First-principles data

PBEsol predicts that MgMnSeTe (Pm) (+2% uniaxial strain along [001], other dimensions held) has a largest local spin magnetic moment μ_spin of 4.187 μ_B, a strain energy of 2.572 meV/atom and a uniaxial stress σ (positive in tension) of 1.896 GPa.
LDA predicts that Mn2K3Cl7 (I4/mmm) has a largest local spin magnetic moment μ_spin of 4.405 μ_B.
r2SCAN gives Cu2FeInF7 (Imma) a largest local spin magnetic moment μ_spin of 3.720 μ_B.
r2SCAN predicts that Cr2Rb2Sb2O7 (C2/m) has a largest local spin magnetic moment μ_spin of 2.680 μ_B.
PBE predicts that spinel ZnCr2S4 (Fd-3m) (-1% uniaxial strain along [001]) has a largest local spin magnetic moment μ_spin of 2.679 μ_B, a strain energy of 0.490 meV/atom and a uniaxial stress σ (positive in tension) of -0.874 GPa.
r2SCAN gives K2CuMn3F12 (R-3m) a largest local spin magnetic moment μ_spin of 4.020 μ_B.
r2SCAN predicts that TlMn2NaF7 (Imm2) has a largest local spin magnetic moment μ_spin of 4.490 μ_B.
HSE06 predicts that ZnMnTe2 (Cm) has a largest local spin magnetic moment μ_spin of 4.434 μ_B.
r2SCAN predicts that VLiTe3O12 (P2) has a largest local spin magnetic moment μ_spin of 0.000 μ_B.
LDA (VWN) gives Ga4Eu (I4/mmm) (+4.5% biaxial strain in the (001) plane) a largest local spin magnetic moment μ_spin of 6.746 μ_B.
r2SCANh predicts that Li2CoCl4 (Cmmm) (+0.5% uniaxial strain along [010]) has a largest local spin magnetic moment μ_spin of 2.665 μ_B. When unstrained Li2CoCl4 (low temperature orthorhombic, Cmmm) is measured, the ordered moment is 2.19 μB (for Co, 3.5 K, neutron powder diffraction).
PBEsol gives Cu2Ni (Fm-3m) (on the lattice of NiPt2) a largest local spin magnetic moment μ_spin of 0.000 μ_B.
PBE+U predicts that ZnCo2Mg2O5 (P1) has a largest local spin magnetic moment μ_spin of 2.680 μ_B.
PBE predicts that AlRuLa2O6 (P4/mmm) (at 2.5 GPa) (remark: doubtful) has a largest local spin magnetic moment μ_spin of 0.000 μ_B.
PBEsol+U gives MnAs2O6 (P-31m) a largest local spin magnetic moment μ_spin of 4.620 μ_B.
r2SCAN predicts that Ca2Mg2MnO5 (R-3m) has a largest local spin magnetic moment μ_spin of 4.510 μ_B.
PBE gives CoZr4Si (P4/mcc) a largest local spin magnetic moment μ_spin of 0.000 μ_B.
PBE gives MnNaK2F6 (I4/mmm) (-2.4% biaxial strain in the (001) plane) a largest local spin magnetic moment μ_spin of 3.593 μ_B, a strain energy of 6.121 meV/atom and a mean biaxial stress (tension positive) of -2.543 GPa.
PBE gives ZnCoO2 (P-4m2) a largest local spin magnetic moment μ_spin of 2.455 μ_B.
r2SCAN predicts that RuMnLiO4 (Imma) has a largest local spin magnetic moment μ_spin of 3.860 μ_B.
r2SCAN predicts that Mn3K2Cs2O6 (C2/m) has a largest local spin magnetic moment μ_spin of 3.520 μ_B.
LDA+U predicts that a sheet of MnCl3 has a largest local spin magnetic moment μ_spin of 4.511 μ_B.
PBE+U predicts that SnNiCaO4 (Pnma) has a largest local spin magnetic moment μ_spin of 1.770 μ_B.
r2SCAN predicts that CoFeCrScO6 (R3) (+2.25% shear strain between [1-100] and [0001]) has a largest local spin magnetic moment μ_spin of 3.861 μ_B.